DFT results

crystal & symmetry & system & experimental value & method & remark & result \\
\hline
CsRbHfF6 & P3m1 & - & - & PET-MAD-S 1.6 (machine-learned potential) & - & K$_{0}$ 28 GPa \\
1T-chromium ditelluride & P$\bar{3}$m1 & two-dimensional structure, 3 layers & - & rVV10 & - & density of electronic states g(E) within roughly 0.2 eV on either side of the Fermi level 0.575 states/eV per atom; spin polarisation near the Fermi level 51.15 %; largest atomic spin magnetic moment 2.690 μB \\
Ga1 In1 Se3 & - & two-dimensional structure & - & DFT (LDA) & - & density of electronic states g(E) within roughly 0.4 eV on either side of the Fermi level 0.057 states/eV per atom \\
Au2 Cl3 Cs2 I3 & Fmm2 & - & - & DFT-PBE & - & unit-cell parameter a 11.47 Å; unit cell dimension b 12.30 Å; theoretical density 4.763 g/cm³; average nearest-neighbor distance ⟨d$_{NN}$⟩ 2.797 Å \\
C4 Mg3 Ru1 & Immm & (100) surface, 6.8 Å film & - & DFT-PBEsol & - & average nearest-neighbor distance ⟨d$_{NN}$⟩ 1.796 Å; z$_{max}$ − z$_{min}$ of the slab's atomic positions 5.471 Å; smallest interatomic separation 1.300 Å \\
zinc-blende gallium(III) phosphide & - & neutral interstitial P, 32-atom cell, Ga-rich & - & vdW-DF-cx & doubtful: it includes the strain energy of another functional's geometry & energy of formation 5.05 eV \\
Pb2SSe & P4/nmm & (100) surface, 4.3 Å film & bulk PbS0.5Se0.5 (alloy, Fm-3m): band gap 0.33 eV (300 K) & HSE06@PBE & - & calculated bandgap energy 2.24 eV \\
Mo1 Se3 Te1 W1 & P3m1 & As incorporated on the Se sublattice (site 4 of 6), 1 in 18 & - & optB88-vdW & - & calculated E$_{gap}$ (HOMO-LUMO) 0.000 eV \\
Mo3 Nb1 Se8 & Pmm2 & neutral Mo-site vacancy (site 3 of 3), 24-atom cell, from the pure elements & - & PBE+D3(BJ) & - & energy of formation 5.25 eV \\
Zr3Te2S & R32 & (10-10) surface, 5.5 Å film & - & DFT-PBE & - & average nearest-neighbor distance ⟨d$_{NN}$⟩ 2.697 Å; z$_{max}$ − z$_{min}$ of the slab's atomic positions 4.760 Å; smallest interatomic separation 2.522 Å \\
C1 Ta1 Ti1 & Imma & vanadium incorporated on the Ti sublattice, 1 in 8 & - & DFT-r2SCAN & doubtful: the average over energy may be far from the value at the Fermi level itself, and can even change the other way & density of electronic states g(E) within roughly 0.4 eV on either side of the Fermi level 0.536 states/eV per atom \\
Ba6 Na1 Sc1 & P$\bar{6}$m2 & neutral Na-on-Ba antisite (site 1 of 2), 24-atom cell & - & DFT-PBE & - & density of electronic states g(E) within roughly 0.4 eV on either side of the Fermi level 1.814 states/eV per atom \\
rock-salt zirconium mononitride & Fm$\bar{3}$m & neutral O at an interstitial site, 32-atom cell & - & DFT-PBEsol & - & density of electronic states g(E) within roughly 0.4 eV on either side of the Fermi level 0.320 states/eV per atom \\
Bi2 Sb2 Se3 Te3 & Pm & two-dimensional structure, 1 layer & - & PBE+D3(BJ) & doubtful & E$_{vac}$ − E$_{CBM}$ 4.73 eV \\
SnSiO4 & P-421m & Ge substituting for Sn, 1 in 4 & - & HSE03 & - & calculated largest E$_{g}$ near the Fermi energy 3.831 eV; calculated E$_{gap}$ (HOMO-LUMO) 3.831 eV \\
B1 Fe1 Ni1 & Ima2 & (010) surface, 10.0 Å film & - & DFT-PBEsol & - & E$_{vac}$ − E$_{F}$ 4.04 eV \\
rutile GeO2 & P42/mnm & neutral Ge vacancy, 24-atom cell & - & DFT-PBE & doubtful: the moment doesn't fit the electron count, so bands are partly filled on this k-mesh & net spin magnetisation per cell 3.723 μB; largest atomic spin magnetic moment 0.361 μB \\
zinc-blende ZnSe & F$\bar{4}$3m & - & a = 5.669 Å (cubic), density 5.26 g/cm³ (300 K) & DFT (LDA) & - & unit-cell parameter a 5.556 Å; theoretical density 5.590 g/cm³; average nearest-neighbor distance ⟨d$_{NN}$⟩ 2.406 Å; smallest interatomic separation 2.406 Å \\
LuNbO$_{4}$ (lutetium orthoniobate) & P2/c & (001) surface, 10.4 Å film & - & DFT-PBEsol & - & calculated smallest direct gap 3.357 eV \\
α-beryllium dichloride & Ibam & - & - & DFT (LDA) & - & calculated bandgap energy 6.19 eV \\
ordered NiGe$_{0.5}$Si$_{0.5}$ & Pmc2$_{1}$ & - & - & DFT-PBE & without LO-TO splitting & highest-frequency Γ mode without LO–TO splitting 366 1/cm \\
ordered WS$_{1.5}$Se$_{0.5}$ & Pmc2$_{1}$ & two-dimensional structure, 2 layers & - & PBE+D3(BJ) & - & average nearest-neighbor distance ⟨d$_{NN}$⟩ 2.428 Å; separation of the outermost nuclei along the surface normal 9.504 Å; avg. interlayer spacing 6.193 Å \\
Al1 In1 O3 & C2/m & (100) surface, 12.8 Å film & - & DFT (LDA) & - & ionization potential 6.98 eV \\
KBr (potassium bromide) & R$\bar{3}$m & Se incorporated on the Br sublattice, under -2.4% of biaxial strain in the (111) plane, 1 in 16 & undoped KBr (phase not stated): band gap 7.4 eV (single crystal, direct) & DFT-HSE06 & - & calculated largest E$_{g}$ near the Fermi energy 2.807 eV; calculated E$_{gap}$ (HOMO-LUMO) 1.614 eV; net spin magnetisation per cell 1 μB; largest atomic spin magnetic moment 0.516 μB \\
FeCl$_{2}$ (iron(II) chloride) & R$\bar{3}$m & - & volume 21.91 Å³/atom (diffraction) & rev-vdW-DF2 & - & atomic volume 20.3 Å3/atom \\
ordered Mg$_{0.2}$Zn$_{0.8}$O & I$\bar{4}$ & (100) surface, 14.4 Å film & - & DFT-PBEsol & - & ionization potential 5.98 eV \\
Ge3 Se1 Sn2 Te4 & Cm & - & - & DFT-PBEsol & doubtful: the gap is so narrow that the bands may be crossed or inverted & calculated bandgap energy 0.09 eV \\
Cu2InGaO4 & P-3m1 & - & - & DFT-PBEsol & - & ΔE$_{f}$ -1.25 eV per atom \\
ThSiO$_{4}$ (thorium orthosilicate) & - & slab model of the (110) surface, about 13 Å thick & - & DFT-PBEsol & - & E$_{vac}$ − E$_{CBM}$ 2.78 eV \\
β-Si3N4 & P63/m & - & volume 10.39 Å³/atom (200 K, diffraction) & MACE-MPA-0+D3(BJ) (machine-learned potential) & - & atomic volume 10.4 Å3/atom \\
hexagonal cadmium(II) telluride & - & (10$\bar{1}$0) surface, 4.0 Å film & CdTe (cubic, F-43m): electron affinity 4.28 eV & DFT-PBE & - & E$_{vac}$ − E$_{CBM}$ 3.23 eV \\
Cr1 S8 Sn2 W1 & Pmm2 & two-dimensional structure, 1 layer & - & rev-vdW-DF2 & - & average nearest-neighbor distance ⟨d$_{NN}$⟩ 2.292 Å; separation of the outermost nuclei along the surface normal 9.066 Å; unit-cell parameter a 3.181 Å; unit cell dimension b 9.337 Å \\